Computed values

According to DFT (r2SCAN), Al₅Mo [R32] has a volume per atom of 15.1 Å³/atom. In the lab, Al5Mo (R-3c) shows a volume of 15.47 Å³/atom (diffraction).
According to r2SCAN+rVV10, C₂O₂Ti₃ [R-3m] has a volume per atom of 10.8 Å³/atom.
According to DFT (PBEsol), As₂TcZr₆ [P-62m] has a volume per atom of 19.3 Å³/atom.
According to hybrid DFT (HSE06), PbPtS [R3] has a volume per atom of 20.2 Å³/atom.
At the DFT (r2SCAN) level, MgBi [P-3m1] shows a volume per atom of 31.4 Å³/atom.
At the optB86b-vdW level, I₆MgPt [P312] shows a volume per atom of 36.3 Å³/atom.
At the DFT (r2SCAN) level, NaSr2SbO [Pmma] shows a volume per atom of 25.0 Å³/atom.
According to r2SCAN+rVV10, GeTe₆Ti [C2/m] has a volume per atom of 30.3 Å³/atom.
At the DFT (r2SCAN) level, GeHKSn [R3m] shows a volume per atom of 26.0 Å³/atom.
At the r2SCAN+D4 level, Br₂Sb [C2/m] shows a volume per atom of 35.6 Å³/atom.
According to DFT (r2SCAN), Al₅B₄Mo₄Ni₃ [Pmm2] has a volume per atom of 11.5 Å³/atom.
According to r2SCAN+U, F₆Li₃Mo [P2₁/c] has a volume per atom of 10.5 Å³/atom.